DFT (PBE) predicts that Sb substituting for Ti (site 2 of 2) in TiSiO4 (P2) (1 in 6) has an energy of substitution of 6.74 eV. PBE+D3(BJ) gives a neutral missing gallium atom (v_Ga) in a sheet of GaS (36-atom simulation cell) (remark: doubtful) a work function φ of 5.74 eV. DFT-LDA gives cristobalite-type GeO2 (P41212) (remark: doubtful: it includes the strain energy of another functional's geometry) a ΔH_f of -1.83 eV atom⁻¹. Experimentally, GeO2 (hexagonal, P3121) has a formation enthalpy of -1.904 eV/atom (298 K). DFT (PBEsol) predicts that the (11-20) surface of rhombohedral GeTe (10.4 Å thick film) has a mean distance to the closest neighbouring atom of 2.720 Å, a z_max − z_min of the slab's atomic positions of 8.231 Å and a closest atom–atom distance of 2.632 Å. DFT (PBE) predicts that Al3In (I4/mmm) has a mean atomic volume of 19.3 Å3/atom. DFT (r2SCAN) gives Ru3Ir (P-3m1) an average DOS within approximately ±0.4 eV of the Fermi level of 0.829 states/eV per atom. DFT (r2SCAN) gives Ga substituting for Al in Heusler TiRu2Al (Fm-3m) (1 in 8) a unit cell dimension a of 6.058 Å, a ⟨d_NN⟩ (dopant site, 8-fold coordination) of 2.630 Å and a relative variation of the volume per atom of 0.049 %. DFT (PBEsol) gives MgCdZn2Se2S2 (Cm) a mean separation ⟨d⟩ between selenium and its 4 closest neighbors of 2.497 Å and a mean separation ⟨d⟩ between sulfur and its 4 closest neighbors of 2.429 Å. DFT (PBE) gives the (100) surface of HfTiO4 (C2) (7.3 Å thick film) a calculated minimum direct band gap of 3.199 eV. PBE+D3 predicts that the (11-20) surface of SnGe5 (P3m1) (4.2 Å film, hydrogen-capped) has an ionization energy of 5.03 eV. rev-vdW-DF2 gives the (010) surface of gamma-Y2Si2O7 (P21/c) (16.2 Å thick film) (remark: doubtful: it includes the strain energy of another functional's geometry) a γ_surf of 1.23 J m⁻². DFT (PBEsol) gives K2O6BrCl (R3m) (remark: doubtful: two programs disagree under PBEsol) an orientationally averaged effective hole mass (harmonic average) of 1.978 m_0. DFT (PBEsol) gives Co5Os (R32) a ΔH_f of 0.06 eV atom⁻¹. r2SCAN+D4 gives the (111) surface of AuBi2 (Fm-3m) (16.4 Å film) (remark: doubtful) an average DOS within approximately ±0.2 eV of the Fermi level of 0.456 states/eV per atom. DFT-LDA predicts that the (110) surface of NbP (I41md) (4.7 Å thick film) has a work function φ of 4.99 eV. DFT (PBE) predicts that the (100) surface of Sc3GaN4 (I4/mmm) (6.7 Å thick film) has a mean distance to the closest neighbouring atom of 2.175 Å, a z_max − z_min of the slab's atomic positions of 4.427 Å and a closest atom–atom distance of 2.086 Å. HSE06@PBE predicts that a (001)-cut slab of ZrGeO4 (~11 Å thick, outermost O replaced by Se) has a calculated E_gap of 1.19 eV. r2SCAN+D3(BJ) predicts that SnSSe (P21/m) has a calculated largest E_g near the Fermi energy of 1.102 eV and a calculated E_gap (HOMO-LUMO) of 1.102 eV. In the lab, SnSSe (alloy, P-3m1) shows a band gap of 1.59 eV (nanostructure, diffuse reflectance). DFT (PBE) predicts that the (001) surface of AlCu (Pmmn) (5.2 Å thick film) has a mean distance to the closest neighbouring atom of 2.562 Å, a z_max − z_min of the slab's atomic positions of 3.613 Å and a closest atom–atom distance of 2.562 Å. DFT (PBEsol) predicts that the (110) surface of AgCuAl2 (Pmmm) (8.2 Å thick film) has a work function φ of 4.45 eV. SevenNet-0 (machine-learned potential) gives TiNbSi4 (P21/m) a B_0 of 147 GPa. PET-MAD-S 1.6 (machine-learned potential) predicts that the (110) surface of YCu (Pm-3m) (9.7 Å thick film) has a γ_surf of 1.03 J m⁻². DFT (PBE) gives a substitutional silicon impurity at the nitrogen site (Si_N) in Al6C3N2 (R-3m) (site fraction 1/6) a unit cell dimension a of 3.322 Å, a lattice constant c of 41.33 Å, a ⟨d_NN⟩ (dopant site, 4-fold coordination) of 2.347 Å and a relative variation of the volume per atom of 4.974 %. PET-OMat-S (machine-learned potential) gives a neutral silicon-on-titanium antisite (Si_Ti) (site 2 of 2) in ZrTi3Si8 (C222) (vs. pure elements, 24 atoms/cell) a formation energy of 4.10 eV.